First-principles data

SnZn2SiN4 in I-4 | DFT-HSE06 | computed band gap: 2.80 eV
Ir8Fe in I4/mmm | DFT-r2SCAN | volume: 14.0 Å³/atom
SnPbS2 in P21/c, temperature: 300 | r2SCAN+rVV10 | lattice thermal conductivity along c at 300 K by the Boltzmann equation in r2SCAN: 1.61 W/(m K); vs expt.: SnPbS2 (alloy, Pnma): thermal conductivity = 0.4 W/(m K) (95% dense, 295 K, laser flash)
TlLiNaSb in P4/nmm, (101) surface | DFT-r2SCAN | surface energy: 0.30 J/m2
MgAg3 in R-3m | DFT-r2SCAN | density: 8.28 g/cm³ | energy above competing phases: -5 meV/atom | cohesive energy: 2.71 eV/atom | states at Fermi level: 0.28 per eV per atom
SnBa2SbO6 in Fm-3m, (210) surface | DFT-r2SCAN | work function: 2.50 eV
In4P2Te3 in Imm2 | r2SCAN+rVV10 | volume: 31.0 Å³/atom
Zn2NiSeO6 in R3, temperature: 300 | Boltzmann equation in PET-OMat, on a structure that the potential relaxed and DFT didn't | mean lattice thermal conductivity at 300 K by the Boltzmann equation in a learned potential: 3.51 W/(m K) | lattice thermal conductivity in its best direction at 300 K by the Boltzmann equation in a learned potential: 3.93 W/(m K) | lattice thermal conductivity in its worst direction at 300 K by the Boltzmann equation in a learned potential: 2.66 W/(m K) | ratio of the best direction's lattice thermal conductivity to the worst's at 300 K by the Boltzmann equation in a learned potential: 1.48 | mean lattice thermal conductivity with one isotope of each element at 300 K by the Boltzmann equation in a learned potential: 3.55 W/(m K) | mean width of the phonons, as a share of their frequency, at 300 K by the Boltzmann equation in a learned potential: 3.27 %